Calculations on ErAgTe2 (space group P-421m) (at 4 GPa) with PBEsol yield a volume per atom of 25.8 Å^3/atom.
Calculations on FeHf2Mg (space group P4/mmm) with PET-OMat-S (machine-learned potential) yield a volume per atom of 19.3 Å^3/atom.
With r2SCAN, we obtain for MgS3Si (space group C2/c) a volume per atom of 19.9 Å^3/atom.
As measured, unstrained Ti3Ir (Pm-3n) has a volume of 15.71 Å³/atom (diffraction). Calculations on A15 Ti3Ir (space group Pm-3n) (+0.75% uniaxial strain along [110]) with HSE06 yield a volume per atom of 15.5 Å^3/atom.
With r2SCAN-L, we obtain for AgAl6Co2Cu (space group P3m1) (P = 3 GPa) a volume per atom of 14.3 Å^3/atom.
With EAM (force field), we obtain for TaMoCo5Pt (space group Amm2) (remark: doubtful: it relaxed to a cell whose proportions differ from the given one's by over 8%) a volume per atom of 12.7 Å^3/atom.
Calculations on La3YSc2O6 (space group C2/m) (+0.5% uniaxial strain along [001]) with PBEsol yield a volume per atom of 19.5 Å^3/atom.
With r2SCAN+rVV10, we obtain for Fe4Ni2PdPt (space group Cmmm) (P = 2.5 GPa) a volume per atom of 12.3 Å^3/atom.
Calculations on Ag4Sr (space group I4/mmm) with PET-MAD-S 1.6 (machine-learned potential) yield a volume per atom of 23.0 Å^3/atom.
In the lab, C10H6O6 (C2/c) at ambient pressure shows a volume of 10.47 Å³/atom (296 K, diffraction). Calculations on C10H6O6 (space group C2/c) (P = 1.5 GPa) with HSE06+D3 yield a volume per atom of 9.3 Å^3/atom.
When GeO2 (P42/mnm) is measured, the volume is 9.23 Å³/atom (diffraction). Calculations on α-PbO2-type GeO2 with MS-B86bl yield a volume per atom of 9.4 Å^3/atom.
Calculations on Ba2Pt3CuSn4 (space group P-4m2) (+1.5% uniaxial strain along [001]) with r2SCAN yield a volume per atom of 24.2 Å^3/atom.
Calculations on Ba4AgYO6 (space group Cmcm) (at 20 GPa) with PBEsol yield a volume per atom of 15.2 Å^3/atom.
When unstrained O4Sr2Ti (I4/mmm) is measured, the volume is 13.58 Å³/atom (diffraction). With CHGNet 0.3.0 (machine-learned potential), we obtain for Ruddlesden-Popper O4Sr2Ti (space group I4/mmm) ((001)-plane biaxial strain: +0.5%) a volume per atom of 14.1 Å^3/atom.
With r2SCAN, we obtain for GaInN4Sc2 (space group Amm2) a volume per atom of 14.0 Å^3/atom.
Calculations on Co2Y3Zn4 (space group P-6) with HSE06 yield a volume per atom of 18.5 Å^3/atom.